First-principles data

* HfZrO4 in P-4m2, at 3 GPa: GW (G0W0@PBEsol) computed band gap 6.02 eV
* bismuth aluminum oxide BiAlO3 in R3c, #161, in the unit cell of BiRuO3: RPBE computed band gap 2.56 eV
* GeZr2O6 in C222, #21: PBE (remark: without LO-TO splitting) highest zone-center phonon 935 cm-1
* BaAu4P2 in R-3m: MACE-MPA-0 (machine-learned potential) lowest optical phonon at the zone centre (negative if imaginary) -38.47 cm⁻¹
* sodium silver chloride NaAgCl2 in P4/mmm, #123, (110) biaxial strain, ε = +1.6%: SevenNet-l3i5 (machine-learned potential) energy relative to the unstrained cell 1.546 meV/atom, mean in-plane stress, positive in tension 0.661 GPa
* ZnSnF6 in Pm: PBE+D3(BJ) volume 13.3 Å³/atom [observed: ZnSnF6 (R-3): volume 13.55 Å³/atom (diffraction)]
* cubic perovskite cesium germanium bromide: PBEsol electron effective mass 0.07 m_e
* C38-type manganese aluminum germanide: PBEsol magnetic moment 0.59 μB/atom [observed: saturation moment per atom 0.567 μB (Cu2Sb type, spontaneous moment)]